Calculated properties

Within r2SCAN+D3(BJ), LaKAs [Imm2, orthorhombic] (at 6 GPa) (remark: doubtful: the average over energy may be far from the value at the Fermi level itself, and can even change the other way) is found to have an electronic DOS in a window of about ±0.2 eV centered on the Fermi energy of 0.483 states/eV per atom.

Within PBEsol, Ni$_5$Mn$_3$ [Cmmm, orthorhombic] (-1% uniaxial deformation along [010]) is found to have a magnetization M of 1.6 μB per atom.

ScTiIr2 [P4/mmm] was studied in PET-OMat-S (machine-learned potential), where its VRH shear modulus G equals 75.75 GPa, its E$_{Hill}$ equals 199.0 GPa, its elastic stiffness constant C$_{11}$ equals 295.4 GPa, its elastic stiffness constant C$_{12}$ equals 99.37 GPa, its elastic stiffness constant C$_{13}$ equals 130.3 GPa and its elastic stiffness constant C$_{33}$ equals 288.6 GPa.

Within HSEsol, MoV$_3$C$_4$ [P4/mmm, tetragonal] is found to have a mean atomic volume of 9 A^3/atom.

Within GLLB-SC, Sn$_4$H$_6$Cl$_{10}$Si$_4$ [P$\bar{1}$, triclinic] (remark: doubtful) is found to have a hole effective mass (harmonic mean over directions) of 2.606 m0.

Within CHGNet 0.3.0 (machine-learned potential), In$_2$Cu$_2$Rh$_4$BC [I4/mmm, tetragonal] ([110], [001] shear strain component = +4.5%) is found to have an E$_{strain}$ of 1.104 meV/atom and a shear stress τ of 0.597 GPa.

HgF [I4/mmm, tetragonal] (at 1 GPa) was studied in PET-OMat-S+D3(BJ) (machine-learned potential), where its lowest q = 0 optical phonon frequency ν$_{opt}$ (minus sign if imaginary) equals 41.40 cm^-1.

Within HSE06, KCsTeSe [P3m1, trigonal] (+1.2% uniaxial deformation along [11$\bar{2}$0]) is found to have a computed band-gap energy of 1.5 eV.

Within vdW-DF2, InGa3Sb3As [R3m] (-2% uniaxial strain along [11-20]) is found to have a computed band-gap energy of 0.0 eV.

C$_4$H$_8$N$_2$O$_3$ [P2$_1$, monoclinic] (at 3 GPa) was studied in SCAN, where its m$_e$* equals 2.65 m0.

Within LDA, W$_2$VSe$_6$ [P$\bar{3}$1m, trigonal] is found to have a mean atomic volume of 19 A^3/atom.

Within PET-MAD-S 1.6 (machine-learned potential), Mo$_4$Ti$_3$ [I4/mmm, tetragonal] (biaxially strained by -0.8% in the (001) plane) is found to have a mean atomic volume of 16 A^3/atom.

Within vdW-DF3-opt2, SnCd$_2$SiAs$_4$ [Ama2, orthorhombic] (remark: doubtful: it includes the strain energy of another functional's geometry) is found to have a formation enthalpy of -0.1 eV/atom.

Within MS-PBEl, CrTiP$_8$ [C2, monoclinic] (remark: doubtful: it includes the strain energy of another functional's geometry) is found to have a formation enthalpy of -0.3 eV/atom.

cubic AlLaO$_3$ was studied in PBEsol, where its lowest q = 0 optical phonon frequency ν$_{opt}$ (minus sign if imaginary) equals 150.8 cm^-1.

Within HSE06+D3, C$_2$Br$_6$Zn [P2$_1$/c, monoclinic] (at 2 GPa) is found to have a mean atomic volume of 26 A^3/atom.

D022 Pd$_3$Ta [I4/mmm, tetragonal] was studied in SevenNet-l3i5 (machine-learned potential), where its mean atomic volume equals 16 A^3/atom. In experiments on it, the volume is 15.01 Å³/atom (diffraction).

Within BEEF-vdW, NiSi$_2$P$_3$ [Cc, monoclinic] is found to have a computed band-gap energy of 0.0 eV.

Within PBEsol+D3, Ca$_3$BaO$_4$ [Pm$\bar{3}$m, cubic] is found to have a formation enthalpy of -3.0 eV/atom.

γ-MoC ([0001], [11$\bar{2}$0] shear strain component = +1.8%) was studied in HSE06, where its electronic DOS in a window of about ±0.2 eV centered on the Fermi energy equals 0.154 states/eV per atom, its average Fermi velocity equals 6.428 10⁵ m/s, its E$_{strain}$ equals 3.066 meV/atom and its shear stress τ equals 5.386 GPa.

ZrHf2Al4 [I4/mmm] was studied in PBEsol, where its R(589 nm) equals 48.45 %, its optical constant n at 589 nm equals 3.343, its extinction coefficient κ (λ = 589 nm) equals 2.660, its optical constant n at 193 nm equals 1.416 and its extinction coefficient κ (λ = 193 nm) equals 2.599.

Within HSE06, Pt$_5$Ni$_3$Si$_4$ [I$\bar{4}$2m, tetragonal] (I$\bar{4}$2m configuration, 75% heteroatomic pairs) is found to have an electronic DOS in a window of about ±0.4 eV centered on the Fermi energy of 0.296 states/eV per atom.

Zn$_2$SrK$_2$Se$_3$S [P1, triclinic] (P1 configuration, 41% heteroatomic pairs) was studied in HSE06, where its computed band-gap energy equals 2.7 eV.

CuRbCs$_4$Sb$_2$ [R$\bar{3}$m, rhombohedral] (-1% uniaxial deformation along [1$\bar{1}$00]) was studied in HSE06, where its average strain perpendicular to the loading direction equals 0.539 %.